DFT results

DFT-PBE gives rhodochrosite (MnCO3) in R-3c a bulk modulus K of 97 GPa. Experimentally, it has a bulk modulus of 108 GPa (compression equation of state).
DFT-PBEsol gives S1 Zn1 in P6$_{3}$mc (started as P63mc (form 1)) a unit cell dimension a of 3.784 Å, a c of 43.27 Å, a calculated density of 4.221 g/cm³, a mean distance to the closest neighbouring atom of 2.317 Å and a minimum nearest-neighbour distance for Zn of 2.317 Å. As measured, S1 Zn1 (wurtzite, P63mc) has a density of 4.1 g/cm³ (300 K).